{"compound": "CuPt-ordered In0.5Ga0.5As(11-20) surface", "system": "t_film = 6.3 Å", "method": "r2SCAN", "E_vac − E_VBM [eV]": 5.2}
{"compound": "PbCdSSe", "space_group": "R3m", "system": "(11-20) surface, 4.1 Å film", "method": "vdW-DF-cx", "E_vac − E_VBM [eV]": 5.1}
{"compound": "GaPO4", "space_group": "I-4", "system": "(100) surface, 9.9 Å film", "method": "PW91", "E_vac − E_VBM [eV]": 8.6}
{"compound": "CaLaAlO4(100) surface", "space_group": "I4mm", "system": "t_film = 3.7 Å", "method": "r2SCAN", "E_vac − E_VBM [eV]": 4.8}
{"compound": "scotlandite (PbSO3)", "system": "(010) face, t_film = 10.6 Å", "method": "r2SCAN", "E_vac − E_VBM [eV]": 6.3}
{"compound": "Na2TeO3(100) surface", "space_group": "Pma2", "system": "t_film = 10.6 Å", "method": "PBE", "E_vac − E_VBM [eV]": 4.1}
{"compound": "MgZnSSe", "space_group": "P3m1", "system": "(11-20) surface, 6.1 Å film", "method": "RPBE+D3", "E_vac − E_VBM [eV]": 6.0}
{"compound": "ordered PbS0.5Se0.5(11-20) surface", "space_group": "R-3m", "system": "t_film = 4.2 Å", "method": "LDA", "E_vac − E_VBM [eV]": 5.0}
{"compound": "alpha-GaN(10-10) surface", "system": "t_film = 11.2 Å", "method": "PBEsol", "E_vac − E_VBM [eV]": 5.8, "measured": "GaN (P63mc): ionisation energy = 7.5 eV (p-type; sum of electron affinity and band gap)"}
{"compound": "SnSeS(110) surface", "space_group": "Imma", "system": "t_film = 8.1 Å", "method": "r2SCAN", "E_vac − E_VBM [eV]": 6.1}
{"compound": "orthorhombic-II ZrO2(001) surface", "system": "t_film = 9.7 Å", "method": "PBE0@PBE", "E_vac − E_VBM [eV]": 9.1}
{"compound": "α-PbO2-type TiO2(001) surface", "system": "t_film = 9.8 Å", "method": "LDA", "E_vac − E_VBM [eV]": 7.3, "measured": "TiO2 (P42/mnm): ionisation energy = 7.36 eV (single crystal, (001) face, photoelectron spectroscopy)"}
{"compound": "CoSbS(001) surface", "space_group": "P2_13", "system": "t_film = 11.7 Å", "method": "PBE", "E_vac − E_VBM [eV]": 4.7}
{"compound": "ScCu2InO4(010) surface", "space_group": "C2/m", "system": "t_film = 8.1 Å", "method": "PBEsol+U", "E_vac − E_VBM [eV]": 4.5}
{"compound": "tetragonal HfO2(100) surface", "system": "t_film = 8.9 Å", "method": "PBEsol", "E_vac − E_VBM [eV]": 5.1}
{"compound": "Mo3S5Se", "space_group": "Cm", "system": "sheet, 2 layers", "method": "LDA", "remark": "doubtful", "E_vac − E_VBM [eV]": 5.7}
{"compound": "B6C3Se2S", "system": "atomically thin sheet", "method": "LDA", "remark": "doubtful", "E_vac − E_VBM [eV]": 4.9}
{"compound": "Pb4SnS4Se(100) surface", "space_group": "I4mm", "system": "t_film = 8.5 Å", "method": "HSEsol", "E_vac − E_VBM [eV]": 5.1}
{"compound": "InS", "space_group": "R3m", "system": "sheet, 1 layer", "method": "HSE06@PBE", "E_vac − E_VBM [eV]": 6.9}
{"compound": "Rb4PCl(100) surface", "space_group": "Pmn2_1", "system": "t_film = 8.0 Å", "method": "PBEsol", "E_vac − E_VBM [eV]": 1.9}
{"compound": "ScCu2GaO4(11-20) surface", "space_group": "P-3m1", "system": "t_film = 4.6 Å", "method": "PBEsol", "E_vac − E_VBM [eV]": 4.4}
{"compound": "ZnSnO3(100) surface", "space_group": "C2/m", "system": "t_film = 12.6 Å", "method": "optB86b-vdW+U", "E_vac − E_VBM [eV]": 6.4}
{"compound": "alpha-SnO", "space_group": "P4/nmm", "system": "atomically thin sheet, number of layers: 3", "method": "LDA", "E_vac − E_VBM [eV]": 4.6, "measured": "SnO (P4/nmm): ionisation energy = 4.65 eV (film, p-type, measured in air, photoelectron spectroscopy in air)"}
{"compound": "Bi4SSe3Te2", "space_group": "C2/m", "system": "atomically thin sheet, layer count 1", "method": "PBE+D3(BJ)", "E_vac − E_VBM [eV]": 5.6}